formula; space group; system; theory; remark; result; observed
F6 Mo1 Nb1 O2; C2, no. 5; temperature: 300; r2SCAN+U+rVV10; without scattering by spins; "largest principal value of the r2SCAN+U BTE lattice thermal conductivity tensor at 300 K 6.63 W/m-K; κ_l,avg (300 K, isotopically pure, BTE, r²SCAN+U) 4.41 W/m-K; r2SCAN+U phonon thermal conductivity in the a direction at 300 K from Boltzmann transport theory 2.76 W/m-K; lattice thermal conductivity along the b axis at 300 K (BTE, r2SCAN+U) 4.76 W/m-K; r²SCAN+U Boltzmann transport lattice thermal conductivity κ_lat along [001] at 300 K 6.63 W/m-K"; -
NF3; R3c; -; r2SCAN+rVV10; -; "ρ 2.14 g/cm^3; E_hull (compound itself excluded from the hull) 7 meV atom⁻¹; energy of cohesion 2.43 eV atom⁻¹"; -
Cs1 Dy1 Sb2 Te5; Pnma, no. 62; -; r2SCAN+rVV10; -; "shear modulus 15 GPa; tensile modulus 38 GPa"; -
Al1 Br3 Cl2 Se1 Te1 Y2; C2, no. 5; -; r2SCAN with the gap of HSE06, with independent particles; -; "extinction coefficient k of the film at 193 nm 1.15; n (film, λ = 193 nm) 2.19"; -
Be1 P1 Rb1; Pnma, no. 62; -; r2SCAN+rVV10; -; "shear modulus 17 GPa; tensile modulus 43 GPa"; -
Cd1 In5 S8 (111) surface; F-43m, no. 216; -; r2SCAN+rVV10; -; surface energy γ 0.28 J/m²; -
As3 Ca5; P6_3/mcm, no. 193; -; r2SCAN meta-GGA; the magnetic order is undecided; "largest atomic magnetic moment 0.06 μB; magnetisation μ_0M 0.05 T; Fermi-level spin polarization magnitude 4 %"; -
Ca1 O2; Cmce, no. 64; -; r2SCAN meta-GGA; -; "ρ 3.18 g/cm^3; E_hull (compound itself excluded from the hull) 32 meV atom⁻¹; energy of cohesion 4.72 eV atom⁻¹"; Ca1 O2 (I4/mmm): density = 3.23 g/cm³
Ti5FeOs2O; P4/mmm; compare: mixture; BEEF-vdW against the same mixture relaxed again; -; BEEF-vdW energy relative to the mixture of competing phases 26 meV atom⁻¹; -
TiF4; I4/mmm; (211) surface; r2SCAN+rVV10; -; surface energy γ 0.32 J/m²; -
As1 S1 Sc2; R-3m, no. 166; -; phonons alone in PBEsol, at 300 K; -; electron λ_mfp(300 K) 7.9 nm; -
Ge4 Ni3 Zn3 (411) surface; Im-3m, no. 229; ISPIN = 1; r2SCAN meta-GGA; -; work function φ 4.50 eV; -
Fe1 O14 P4 Sb1; Pna2_1, no. 33; -; harmonic phonons (r2SCAN+U, with PBEsol+U's Born charges); -; "r2SCAN+U frequency of the lowest zone-center optical mode (imaginary reported as negative) 56 1/cm; average vibrational frequency from r2SCAN with a Hubbard U correction 522 1/cm; zero-point energy (r2SCAN+U) 97.2 meV atom⁻¹; highest lattice vibrational frequency from r2SCAN with a Hubbard U correction 1301 1/cm; one-dimensional root-mean-square displacement of iron at 0 K from r2SCAN+U 0.0407 Å; r2SCAN+U mean force constant of Fe 238 N/m"; -
Na2 O7 W2; P2_1, no. 4; -; r2SCAN meta-GGA; -; magnetic moment per atom 0.00 μB per atom; -
Ba1 Cs1 O4 V1 (011) surface; P2_12_12_1, no. 19; -; r2SCAN meta-GGA; -; surface energy γ 0.41 J/m²; -
H1 Hg1 Nb1 S2; P-6m2, no. 187; -; r2SCAN+rVV10; -; compression modulus 47 GPa; -
N3 Sc1 Zr2; Pnnm, no. 58; -; phonons alone in r2SCAN, at 300 K; -; r2SCAN electron mean free path at 300 K 11.0 nm; -
Cl6 Hf1 Sn1; R-3, no. 148; -; HSE06 hybrid DFT; -; calculated electronic band gap 3.57 eV; -
Ca1 O6 Pt1 Sn2; Cmmm, no. 65; -; r2SCAN meta-GGA; -; cell volume per atom 12.7 A^3/atom; -
Mn1 O12 V5; C2/m, no. 12; -; r2SCAN+U; -; formation enthalpy -2.36 eV atom⁻¹; -
Li2PdCuH6; Fm-3m; -; DFT (PBEsol); -; formation enthalpy -0.24 eV atom⁻¹; -
O3 W1; P2_1/c, no. 14; -; r2SCAN meta-GGA; -; cell volume per atom 13.5 A^3/atom; O3 W1 (P4/nmm): volume = 13.83 Å³/atom (diffraction)
Ba1 Bi1 K1 (0001) surface; P6_3/mmc, no. 194; -; r2SCAN meta-GGA; -; ionisation energy 2.80 eV; -
MgMnTeO6; P42nm; temperature: 300; Boltzmann equation in the hybrid HSE06; -; "phonon ⟨Γ/ω⟩ at 300 K (HSE06, BTE) 0.74 %; HSE06 BTE fraction of phonon thermal conductivity arising from intermode tunneling at 300 K 1.29 %"; -